{"formula": "Ba3La", "sg": "#65", "xc": "PBEsol", "Θ_D (elastic) [K]": 115.7}
{"formula": "FLiO4SZn", "sg": "#15", "xc": "PBEsol+D3", "remark": "doubtful: it relaxed to a cell whose proportions differ from the given one's by over 8%", "reciprocal of the direction-averaged inverse hole effective mass [m_0]": 2.386}
{"formula": "Mg2Y", "sg": "#227", "xc": "r²SCAN", "volume per atom [A^3/atom]": 26.1, "experiment": "Mg2Y (P63/mmc): volume = 25.47 Å³/atom (diffraction)"}
{"formula": "Eu3Sn2Se2Te3", "sg": "R3m", "xc": "MACE-MPA-0 (machine-learned potential)", "c44 [GPa]": 30.95, "polycrystalline Poisson's ratio ν (Hill average)": 0.264, "longitudinal acoustic velocity (polycrystalline average) [km/s]": 3.259, "transverse elastic wave velocity in the polycrystal [km/s]": 1.845, "Θ_D (elastic) [K]": 192.1}
{"formula": "Al2InN4Sc", "sg": "#10", "xc": "WC", "remark": "doubtful", "reciprocal of the direction-averaged inverse hole effective mass [m_0]": 0.558}
{"formula": "IrPt2V3", "sg": "#12", "xc": "LDA", "near-Fermi-level density of states (DOS, window half-width ≈ 0.2 eV) [states/eV per atom]": 0.761}
{"formula": "CsHgLiSe2", "sg": "#119", "xc": "mTASK", "calculated direct band gap [eV]": 2.123}
{"formula": "Ca2PtSe", "sg": "#123", "xc": "r²SCAN", "calculated E_gap [eV]": 1.36}
{"formula": "Br4CsF4Fr3", "sg": "#38", "xc": "PBEsol", "bulk modulus B [GPa]": 19}
{"formula": "NbNiCuAl", "sg": "P63mc", "xc": "PET-OMat-S (machine-learned potential)", "c44 [GPa]": 73.27, "polycrystalline Poisson's ratio ν (Hill average)": 0.296, "longitudinal acoustic velocity (polycrystalline average) [km/s]": 5.997, "transverse elastic wave velocity in the polycrystal [km/s]": 3.228, "Θ_D (elastic) [K]": 444.4}
{"formula": "Al3B2As5", "sg": "Imm2", "case": "-1.5% biaxial strain in the (100) plane", "xc": "PBEsol", "frequency of the lowest Γ-point optical mode (negative values denote imaginary frequencies) [1/cm]": 69.37}
{"formula": "Ge4SiSn3", "sg": "#8", "case": "pressure: 2 GPa", "xc": "r²SCAN", "volume per atom [A^3/atom]": 26.1}